crystal	space group	system	theory	remark	computed band gap [eV]	lab value
CdNiCl<sub>4</sub>	C2/m	uniaxial [010] strain of +2.4%, laterally clamped	PBE0	-	5.08	-
ordered Mg<sub>0.5</sub>Zn<sub>0.5</sub>O	P4/mmm	uniaxial [100] strain of +2%, laterally clamped	GGA-PBE	-	1.65	Mg0.5Zn0.5O (alloy): band gap 4.5 eV (film)
LaLuAl<sub>2</sub>O<sub>6</sub>	Pmma	Pmma configuration, 67% heteroatomic pairs	GGA-PBE	-	4.30	-
ordered W<sub>0.75</sub>Mo<sub>0.25</sub>Si<sub>2</sub>	C2/m	ε_[010] = +1.5%, uniaxial	GGA-PBE	-	0.00	-
antimonic oxide	P2<sub>1</sub>/c	pressurized to 2.5 GPa	r²SCAN	doubtful	1.14	Sb2O5 (phase not stated): band gap 3.0 eV (anodic passive film on the metal)
3R-moly disulfide	-	pressurized to 6 GPa	GW (G0W0 from PBE)	-	0.81	-
SrPbTi<sub>2</sub>O<sub>6</sub>	Pmm2	-	LDA	-	2.01	Pb0.5Sr0.5TiO3 (alloy): optical gap 3.55 eV (film)
KZnWNbO<sub>6</sub>	F-43m	-	r²SCAN	-	0.00	-
In<sub>6</sub>AlAs<sub>5</sub>Sb<sub>2</sub>	Cm	ε_[010] = +0.5%, uniaxial	PBE+D3	-	0.00	-
HfVN<sub>2</sub>	P-6m2	+2.4% isotropic strain within the (0001) plane	GGA-PBE	-	0.00	-
alpha-aluminum(III) oxide	-	-3.6% isotropic strain within the (0001) plane	GGA-PBEsol	-	6.35	unstrained Al2O3 (α, corundum, R-3c): band gap 8.75 eV
spinel CdIn2O4	Fd-3m	-	RPBE	-	1.05	-
GeSb<sub>2</sub>S<sub>4</sub>	R3m	-0.75% isotropic strain within the (0001) plane	rev-vdW-DF2	-	0.19	-
Ag<sub>3</sub>Sn	P-6m2	pressurized to 7.5 GPa	GGA-PBE	-	0.00	Ag3Sn (Pmmn) at ambient pressure: band gap 0 eV (a metal, no gap)
ferroelectric lithium metatantalate	R3c	-	GGA-PBE	-	3.71	band gap 4.7 eV
zinc monoxide	P4/mmm	+1.2% isotropic strain within the (001) plane	HSE06	doubtful: the step to a band edge, which was taken from another method's bands, may not hold here	1.12	unstrained ZnO (phase not stated): band gap 3.4 eV (Zn-excess phosphor)
Zn<sub>5</sub>S<sub>2</sub>Se<sub>2</sub>Te	I-4m2	-	HSE03	-	1.97	-
B1 lithium chloride	-	+3% isotropic strain within the (110) plane	B3LYP+D3(BJ)	-	7.98	unstrained LiCl (Fm-3m): band gap 9.4 eV
GeScSb<sub>3</sub>S<sub>7</sub>	P3m1	ε_[0001] = -2%, uniaxial	HSE06	-	0.93	-
demicheleite-(Cl) (BiSCl)	Pnma	-	GLLB-SC	-	3.08	band gap 1.89 eV (experimental value quoted from Springer Materials)
SnGeSb<sub>4</sub>Te<sub>8</sub>	-	free-standing 2D crystal	HSE06@PBE	-	0.47	-
ordered Si<sub>0.5</sub>Ge<sub>0.5</sub>	P3m1	-	SCAN	-	0.61	Si0.5Ge0.5 (alloy, amorphous): optical gap 1.43 eV (film, hydrogenated a-Si,Ge:H, about 50 at.% Ge, magnetron sputtered, Tauc plot)
PtAuNi<sub>2</sub>Si<sub>4</sub>	Pm	-	GGA-PBEsol	-	0.00	-
germanium(II) sulfide	R3m	-	LDA	-	0.49	GeS (Pnma): band gap 1.6 eV
InSbSe<sub>2</sub>Te	-	free-standing 2D crystal, lattice parameters set to BiSbSe<sub>2</sub>Te values	PBE0@PBE	-	1.70	-
BaFe<sub>2</sub>S<sub>4</sub>	P6<sub>3</sub>22	-	GGA-PBEsol	-	0.40	-
PtIr<sub>7</sub>Ge<sub>7</sub>Si	Cm	-	GGA-PBEsol	-	0.00	-
ordered Ge<sub>0.75</sub>Si<sub>1.25</sub>C	Pm	-	r²SCAN	-	0.00	-
Ga<sub>6</sub>AlAs<sub>6</sub>Sb	Cm	+1.6% isotropic strain within the (001) plane	HSE06@PBE	-	0.84	-
Al5PAs4	Cm	-	GGA-PBEsol	-	1.32	-
KScNb<sub>2</sub>O<sub>6</sub>	I-42m	-	GGA-PBE	-	0.00	-
GeSi3C4	P3m1	on the lattice of SnSi3C4	GW (G0W0 from PBE)	-	2.70	-